Computed values

formula  symmetry  method  result  lab value
zinc-blende BeSe  F-43m  r2SCAN  most intense Raman peak 496 cm-1; integrated intensity of the strongest Raman line as a percentage of the total 100; scattering efficiency of the strongest Raman line 240 ×10⁻⁹ per cm per sr; sum of the scattering efficiencies of all Raman lines 240 ×10⁻⁹ per cm per sr; isotropic average of the electronic dielectric tensor 5.57  electronic permittivity 6.1
BaB₄O₇  Pmn2₁  r2SCAN  most intense Raman peak 259 cm-1; integrated intensity of the strongest Raman line as a percentage of the total 14; scattering efficiency of the strongest Raman line 5.7 ×10⁻⁹ per cm per sr; sum of the scattering efficiencies of all Raman lines 40 ×10⁻⁹ per cm per sr; isotropic average of the electronic dielectric tensor 3.16  -
Hf(CN2)2  Pbcn  r2SCAN  most intense Raman peak 2120 cm-1; integrated intensity of the strongest Raman line as a percentage of the total 20; scattering efficiency of the strongest Raman line 580 ×10⁻⁹ per cm per sr; sum of the scattering efficiencies of all Raman lines 2900 ×10⁻⁹ per cm per sr; isotropic average of the electronic dielectric tensor 4.11  -
ZnGeN2  I-42d  r2SCAN  most intense Raman peak 620 cm-1; integrated intensity of the strongest Raman line as a percentage of the total 87; scattering efficiency of the strongest Raman line 480 ×10⁻⁹ per cm per sr; sum of the scattering efficiencies of all Raman lines 550 ×10⁻⁹ per cm per sr; isotropic average of the electronic dielectric tensor 5.62  -
Al2SnTe  I-42d  r2SCAN+rVV10 and r2SCAN  most intense Raman peak 278 cm-1; integrated intensity of the strongest Raman line as a percentage of the total 53; scattering efficiency of the strongest Raman line 9000 ×10⁻⁹ per cm per sr; sum of the scattering efficiencies of all Raman lines 17000 ×10⁻⁹ per cm per sr; isotropic average of the electronic dielectric tensor 11.38  -
ordered Hf₀.₅Zr₀.₅O₂  I4₁md  r2SCAN  most intense Raman peak 614 cm-1; integrated intensity of the strongest Raman line as a percentage of the total 44; scattering efficiency of the strongest Raman line 200 ×10⁻⁹ per cm per sr; sum of the scattering efficiencies of all Raman lines 470 ×10⁻⁹ per cm per sr; isotropic average of the electronic dielectric tensor 4.52  -
2H-WSe2  P63/mmc  r2SCAN+rVV10 and r2SCAN  most intense Raman peak 255 cm-1; integrated intensity of the strongest Raman line as a percentage of the total 73; scattering efficiency of the strongest Raman line 2800 ×10⁻⁹ per cm per sr; sum of the scattering efficiencies of all Raman lines 3900 ×10⁻⁹ per cm per sr; isotropic average of the electronic dielectric tensor 11.73  -
NiAs-type CoSe  -  r2SCAN  most intense Raman peak 157 cm-1  -
Ba₃In(BO₃)₃  R3̄  r2SCAN  most intense Raman peak 331 cm-1; integrated intensity of the strongest Raman line as a percentage of the total 15; scattering efficiency of the strongest Raman line 23 ×10⁻⁹ per cm per sr; sum of the scattering efficiencies of all Raman lines 160 ×10⁻⁹ per cm per sr; isotropic average of the electronic dielectric tensor 3.24  -
Rb2AgNbSe4  Fddd  r2SCAN+rVV10 and r2SCAN  most intense Raman peak 247 cm-1; integrated intensity of the strongest Raman line as a percentage of the total 40; scattering efficiency of the strongest Raman line 1400 ×10⁻⁹ per cm per sr; sum of the scattering efficiencies of all Raman lines 3500 ×10⁻⁹ per cm per sr; isotropic average of the electronic dielectric tensor 4.59  -
RuPSe  P2₁/c  r2SCAN  most intense Raman peak 238 cm-1; integrated intensity of the strongest Raman line as a percentage of the total 30; scattering efficiency of the strongest Raman line 22000 ×10⁻⁹ per cm per sr; sum of the scattering efficiencies of all Raman lines 73000 ×10⁻⁹ per cm per sr; isotropic average of the electronic dielectric tensor 18.67  -
MgZn₂O₃  Cc  r2SCAN  most intense Raman peak 160 cm-1; integrated intensity of the strongest Raman line as a percentage of the total 12; scattering efficiency of the strongest Raman line 3.7 ×10⁻⁹ per cm per sr; sum of the scattering efficiencies of all Raman lines 32 ×10⁻⁹ per cm per sr; isotropic average of the electronic dielectric tensor 3.69  -
MgSiP₂  Pna2₁  r2SCAN  most intense Raman peak 201 cm-1; integrated intensity of the strongest Raman line as a percentage of the total 16; scattering efficiency of the strongest Raman line 160 ×10⁻⁹ per cm per sr; sum of the scattering efficiencies of all Raman lines 960 ×10⁻⁹ per cm per sr; isotropic average of the electronic dielectric tensor 7.68  MgSiP2 (I-42d): electronic permittivity 7.423 (single crystal, in the basal plane, ellipsometry)
BiIn₃S₄  Cc  r2SCAN+rVV10 and r2SCAN  most intense Raman peak 143 cm-1; integrated intensity of the strongest Raman line as a percentage of the total 12; scattering efficiency of the strongest Raman line 6400 ×10⁻⁹ per cm per sr; sum of the scattering efficiencies of all Raman lines 54000 ×10⁻⁹ per cm per sr; isotropic average of the electronic dielectric tensor 9.55  -
Heusler LiAg₂Sn  -  r2SCAN  most intense Raman peak 83 cm-1  -
Ga2Te5  I4/m  r2SCAN+rVV10 and r2SCAN  most intense Raman peak 97 cm-1; integrated intensity of the strongest Raman line as a percentage of the total 45; scattering efficiency of the strongest Raman line 41000 ×10⁻⁹ per cm per sr; sum of the scattering efficiencies of all Raman lines 92000 ×10⁻⁹ per cm per sr; isotropic average of the electronic dielectric tensor 13.07  -